When a (11$\bar{2}$0)-oriented surface of LaAgF$_{4}$ (lanthanum silver fluoride) in R$\bar{3}$m, rhombohedral (t$_{film}$ = 4.1 Å) is calculated with HSE06@PBE, the theoretical E$_{gap}$ is 5.46 eV. When MgGeSi$_{2}$O$_{6}$ in R3, rhombohedral is calculated with rev-vdW-DF2, the theoretical E$_{gap}$ is 2.96 eV. Experimentally, bulk ZrO2 (tetragonal, P42/nmc) has a band gap of 5.8 eV. We ran HSE06@PBE on a (100)-oriented surface of zirconium dioxide (ZrO$_{2}$) in P4$_{2}$/nmc, tetragonal (t$_{film}$ = 3.6 Å) and found that its theoretical E$_{gap}$ is 5.41 eV. As measured, Ga0.75Al0.25As (alloy, F-43m) has a band gap of 1.81 eV (film, 300 K, direct, reflectivity). We ran DFT (LDA) on AlGa3As4 in P-4m2 and found that its theoretical E$_{gap}$ is 0.81 eV. When Li$_{2}$SnN$_{2}$ (lithium tin nitride) in P$\bar{3}$m1, trigonal is calculated with DFT (PBEsol), the theoretical E$_{gap}$ is 2.05 eV. In the lab, InGaO3 (β-Ga2O3 type, C2/m) shows a band gap of 3.3 eV (approximate). We ran HSE06@PBE on InGaO$_{3}$ (indium gallium oxide) in R$\bar{3}$, rhombohedral and found that its theoretical E$_{gap}$ is 3.30 eV. Experiment gives In2S3 (γ, P-3m1) an optical gap of 1.44 eV (300 K, Sb-doped, absorption). When an isolated sheet of γ-indium(III) sulfide in P$\bar{3}$m1, trigonal (thickness 1 layer) is calculated with PBE+D3, the theoretical E$_{gap}$ is 1.08 eV. Experimentally, bulk ScN (Fm-3m) has a band gap of 0.9 eV. We ran AM05 on a cubic scandium nitride(110) slab (t$_{film}$ = 6.3 Å) and found that its theoretical E$_{gap}$ is 0.84 eV. We ran DFT (r2SCAN) on a (110) film of NiAl (about 12 Å thick, with Sn for the outermost Al) and found that its theoretical E$_{gap}$ is 0.00 eV. Experimentally, CsPbBrCl2 (alloy, Pnma) has a band gap of 2.88 eV. We ran HSE03 on CsPbBrCl$_{2}$ perovskite in P4/mmm, tetragonal and found that its theoretical E$_{gap}$ is 2.37 eV. Experiment gives bulk AlP (F-43m) a band gap of 2.45 eV (300 K, indirect absorption edge). When a zinc-blende aluminum phosphide(110) slab in F$\bar{4}$3m, cubic (t$_{film}$ = 9.7 Å) is calculated with HSE06@PBE, the theoretical E$_{gap}$ is 1.74 eV. When PbI2 (R-3m) is measured, the band gap is 2.98 eV (film, 1 layer, scanning tunnelling spectroscopy). When an isolated sheet of 6H-lead(II) iodide in P3m1, trigonal (3L) is calculated with HSE06@PBE, the theoretical E$_{gap}$ is 2.96 eV. When a MgZnSSe(11$\bar{2}$0) slab in P3m1, trigonal (t$_{film}$ = 6.0 Å) is calculated with PBE0@PBE, the theoretical E$_{gap}$ is 4.38 eV. We ran DFT (PBE) on WTeSe in Pm, monoclinic and found that its theoretical E$_{gap}$ is 0.00 eV. We ran DFT (PBEsol) on InW intermetallic in Pm$\bar{3}$m, cubic and found that its theoretical E$_{gap}$ is 0.00 eV. In experiments on bulk LaLuO3 (perovskite, Pnma), the optical gap is 5.6 eV. We ran DFT (PBE) on the (11-20) surface of LaLuO3 in P3m1 (7.5 Å film) and found that its theoretical E$_{gap}$ is 2.80 eV. Experiment gives bulk PdSb2 (Pa-3) a band gap of 0 eV (a metal, no gap). When the (001) surface of PdSb2 in C2/c (6.0 Å film) is calculated with HSE03 (remark: doubtful: the step to a band edge, which was taken from another method's bands, may not hold here), the theoretical E$_{gap}$ is 0.00 eV. When a Pb$_{2}$STe(11$\bar{2}$0) slab in P3m1, trigonal (t$_{film}$ = 4.3 Å) is calculated with HSE06@PBE, the theoretical E$_{gap}$ is 1.63 eV. When niobium oxide arsenate (NbAsO$_{5}$) in P4/nmm, tetragonal is calculated with HSE06@PBE, the theoretical E$_{gap}$ is 5.22 eV. As measured, InP (F-43m) has a band gap of 1.35 eV (sphalerite, at Γ). We ran HSE06@PBE on zinc-blende InP in F-43m and found that its theoretical E$_{gap}$ is 1.08 eV. We ran DFT (PBE) on the (110) surface of Nb2RhGa in Pmmm (4.6 Å film) and found that its theoretical E$_{gap}$ is 0.00 eV. We ran HSE06@PBE on Mo$_{4}$Se$_{7}$S in R3m, rhombohedral and found that its theoretical E$_{gap}$ is 1.32 eV. When Al2SbP in P-4m2 is calculated with DFT (PBE), the theoretical E$_{gap}$ is 0.65 eV. Experiment gives bulk In (I4/mmm) a band gap of 0 eV (a metal, no gap). We ran DFT (PBEsol) on a body-centered tetragonal indium(001) slab (t$_{film}$ = 4.6 Å) and found that its theoretical E$_{gap}$ is 0.00 eV.